Simulation summary

With HSEsol, we obtain for the (11-20) surface of YZrB4 (space group P6/mmm) (8.0 Å film) a computed band gap of 0.00 eV. With HSE06 hybrid DFT, we obtain for Zn₂MgSrSi₂ (space group #12) a computed band gap of 0.00 eV. Calculations on the (010) facet of RbFr₄Br₅ (space group #71) (10.9 Å thick) with HSE06 hybrid DFT yield a computed band gap of 4.93 eV. With DFT (PBEsol), we obtain for the (001) facet of BiSrBS₄ (space group #12) (14.6 Å thick) a computed band gap of 1.55 eV. In experiments on YScO3 (amorphous), the band gap is 6.0 eV (film). With HSE12, we obtain for perovskite yttrium scandate a computed band gap of 6.94 eV. With HSE06 hybrid DFT, we obtain for the (101) facet of TaHfGe (space group #129) (10.2 Å thick) a computed band gap of 0.00 eV. Calculations on the (010) facet of Ti₆O (space group #65) (12.2 Å thick) with r2SCAN meta-GGA yield a computed band gap of 0.00 eV. Experiment gives bulk SiO2 (quartz, P3121) a band gap of 9.0 eV (approximate). Calculations on the (001) facet of alpha-cristobalite silica (7.0 Å thick) with N12-SX yield a computed band gap of 5.52 eV. With DFT (PBEsol), we obtain for the (100) facet of Ag₂Pd₅Zr (space group #139) (10.1 Å thick) a computed band gap of 0.00 eV. With r2SCAN meta-GGA, we obtain for Ru₅Cr₈ (space group #166) a computed band gap of 0.00 eV. Calculations on a thin film exposing the (010) face of BiPd₄Pt (slab thickness of about 8 Å, indexed in the ordered cell, Pd atoms nearest the surface replaced with Zn) with HSE06 hybrid DFT yield a computed band gap of 0.00 eV. Calculations on a (11-20) film of LaAuCu2 (about 9 Å thick (on the ordered crystal's own axes), with Zn for the outermost Au) with HSE06 hybrid DFT yield a computed band gap of 0.00 eV. Calculations on a free-standing 2D crystal of PtSn₂Se₆ (space group #148) (thickness 1 layer) with r2SCAN+rVV10 (remark: doubtful: two programs disagree under rev-vdW-DF2) yield a computed band gap of 1.71 eV. With HSE06 hybrid DFT, we obtain for the (110) facet of AlSc₂Y₂N₅ (space group #12) (12.1 Å thick) a computed band gap of 1.42 eV. With HSE06 hybrid DFT, we obtain for a thin film exposing the (100) face of Ni₇Pd₅ (t_film ≈ 12 Å, surface ∥ parent {10-12}_hex, Ge replacing the outermost Pd) a computed band gap of 0.00 eV. Experimentally, bulk AlOs (Pm-3m) has a band gap of 0 eV (a metal, no gap). With r2SCAN+rVV10, we obtain for the (110) facet of CsCl-type AlOs (8.5 Å thick) a computed band gap of 0.00 eV. Calculations on CdNaCsO₂ (space group #15) with GW (G0W0 from r2SCAN) yield a computed band gap of 3.00 eV. With HSE12+SOC, we obtain for YCu2Zn (space group Pnma) a computed band gap of 0.00 eV. Calculations on ZrTi3N4 (space group I4/mmm) with HSE06 hybrid DFT yield a computed band gap of 0.00 eV. Calculations on the (112̄0) facet of ordered Cd₀.₅Hg₀.₅S₀.₂₅Te₀.₇₅ (space group #160) (9.0 Å thick) with HSE06 hybrid DFT yield a computed band gap of 1.70 eV. Experimentally, bulk Al (Fm-3m) has a band gap of 0 eV (a metal, no gap). Calculations on the (101̄1) facet of hexagonal close-packed aluminum (15.3 Å thick) with rev-vdW-DF2 yield a computed band gap of 0.00 eV. In experiments on MgB2 (P6/mmm), the band gap is 0 eV (a metal, no gap). Calculations on hexagonal magnesium diboride with DFT (PBEsol) yield a computed band gap of 0.00 eV. With HISS+SOC, we obtain for the (110) facet of CoRb₃H₆ (space group #225) (11.9 Å thick) a computed band gap of 3.64 eV. Calculations on the (11-20) surface of LiAuC2 (space group P-6m2) (13.1 Å film) with HSE06 hybrid DFT yield a computed band gap of 2.14 eV. Calculations on the (100) facet of Ni₃Fe₂Mn (space group #12) (11.1 Å thick) with DFT-LDA yield a computed band gap of 0.00 eV. Calculations on InZnPS (space group #160) with HISS yield a computed band gap of 2.07 eV. Calculations on the (001) facet of ordered Sn₀.₅Ge₀.₂₅Si₀.₂₅ (space group #11) (7.0 Å slab, dangling bonds saturated with H) with HSE06 hybrid DFT yield a computed band gap of 1.37 eV. Calculations on Al₃RuTi₂ (space group #194) with HSE06 hybrid DFT yield a computed band gap of 0.00 eV. Experimentally, CuGaO2 (phase not stated) has an optical gap of 3.6 eV (direct absorption edge, at F and L points). Calculations on CuGaO2 (space group Cmcm) with WC yield a computed band gap of 0.95 eV. With HSE06 hybrid DFT, we obtain for a thin film exposing the (001) face of Al₂Cr (thickness ~12 Å, Ga replacing the outermost Al atoms) a computed band gap of 0.00 eV. As measured, bulk SnAg3 (Pmmn) has a band gap of 0 eV (a metal, no gap). Calculations on the (0001) facet of SnAg₃ (space group #194) (9.5 Å thick) with WC yield a computed band gap of 0.00 eV. With HSE06 hybrid DFT, we obtain for Tl4STe (space group P-1) a computed band gap of 0.00 eV.